Simulation summary

CsRbThBaS4 [P2/m], on the lattice of CsRbThPbS4 | HSE06 hybrid DFT | softest optical mode frequency at q = 0 (negative if unstable): 47.37 cm⁻¹
RbBr2 [C2/m] | LAK | calculated direct gap Eg,dir: 2.353 eV
MgZn5O6 [P-3m1] | rigid-ion Morse (force field) | atomic volume: 9.1 Å3/atom
Hg3ZnS2Te2 [Pmm2], on the lattice of Cd3ZnS2Te2 | PET-MAD-S 1.6 (machine-learned potential) (remark: without LO-TO splitting) | highest phonon wavenumber at q = 0 (without LO–TO splitting): 253 cm⁻¹
CsNaPH [P3m1] | rMGGAC | calculated direct gap Eg,dir: 2.025 eV
MgZrIrMn [F-43m] | r2SCAN meta-GGA | density of states N(E) averaged over approximately EF ± 0.2 eV: 0.308 states/eV per atom | average band velocity magnitude at EF: 4.784 10⁵ m/s | degree of spin polarisation around EF: 87.61 % | largest local spin magnetic moment μ_spin: 4.157 μB
AlIn3N2PAs [P1], -3% uniaxial strain along [001], other dimensions held | PET-MAD-S 1.6 (machine-learned potential) | softest optical mode frequency at q = 0 (negative if unstable): 82.66 cm⁻¹
Y2ScGaN [P4/mmm] | DFT (PBEsol) (remark: without LO-TO splitting) | highest phonon wavenumber at q = 0 (without LO–TO splitting): 472 cm⁻¹
NbWRu6Si4 [I4/mmm], +1% uniaxial strain along [001], other dimensions held | DFT (PBEsol) | calculated bandgap energy: 0.00 eV
tetrataenite (NiFe), +1.5% biaxial strain in the (110) plane, other dimensions held | HSE06 hybrid DFT (remark: doubtful: it relaxed to a cell whose proportions differ from the given one's by over 8%; without LO-TO splitting) | highest phonon wavenumber at q = 0 (without LO–TO splitting): 241 cm⁻¹
antifluorite Li2Te [Fm-3m] | optPBE-vdW | atomic volume: 23.2 Å3/atom; vs experiment: volume 22.93 Å³/atom (diffraction)
half-Heusler TiRhSb | r2SCAN meta-GGA | softest optical mode frequency at q = 0 (negative if unstable): 206.6 cm⁻¹ | average lattice thermal conductivity at 300 K: 22.10 W m⁻¹ K⁻¹ | mean phonon thermal conductivity κph at 300 K, excluding phonon-isotope scattering: 22.49 W m⁻¹ K⁻¹
CsRbN3I [P4212] | r2SCAN+D3(BJ) | maximum zone-centre vibrational frequency of the computational cell: 2118 cm⁻¹ | E_mix (ref. Rb2N3I and Cs2N3I, both P4/mbm): 7.355 meV atom⁻¹
SnSiO3 [R-3] | DFT (PBEsol) (remark: without LO-TO splitting) | highest phonon wavenumber at q = 0 (without LO–TO splitting): 775 cm⁻¹
Ga4PN3 [R3m] | EV93 | density of states N(E) averaged over approximately EF ± 0.2 eV: 0.050 states/eV per atom
Y2Cu2Te [P-6m2] | DFT (PBEsol) | cell parameter a: 4.082 Å | c-axis length: 7.746 Å | mass density: 6.426 g/cm³ | mean NN distance: 2.758 Å
WMoRu4Ir2 [Amm2] | r2SCAN meta-GGA | intrinsic resistivity at 300 K: 15.7 uOhm cm
TaIrGe [P-6m2] | mBEEF | atomic volume: 14.8 Å3/atom
Mg2Cd2Se3Te [Pm] | r2SCAN meta-GGA | directionally averaged hole effective mass (harmonic mean): 0.378 m_0
CaScCu2Ga2 [P-3m1] | LAK | ΔHf: -0.46 eV/atom
HfAuZn2 [Fm-3m] | HSE06 hybrid DFT | ΔHf: -0.19 eV/atom
CsZn2GaSe4 [I222] | DFT-LDA | softest optical mode frequency at q = 0 (negative if unstable): -55.01 cm⁻¹
YGaF6 [Fm-3m] | PET-MAD-S 1.6+D3(BJ) (machine-learned potential) | Voigt–Reuss–Hill shear modulus: 39.07 GPa | VRH-averaged elastic modulus E: 103.1 GPa | elastic stiffness c11: 241.8 GPa | elastic stiffness c12: 21.67 GPa | elastic stiffness c44: 16.10 GPa | Poisson's ratio (Voigt–Reuss–Hill average): 0.319
BaSrAsBr [R3m] | r2SCAN meta-GGA | ΔHf: -1.88 eV/atom